Compound  Space group  Method  Remark  Result  measured
Cu3TeS3Cl  R3m  PET-OMAD-S (machine-learned potential)  -  atomic volume 19.4 Å³/atom  volume 20.34 Å³/atom (293 K, diffraction)
BaSrTiSnO6  I-4  PBE  doubtful: it includes the strain energy of another functional's geometry  formation energy from the elements -2.57 eV atom⁻¹  -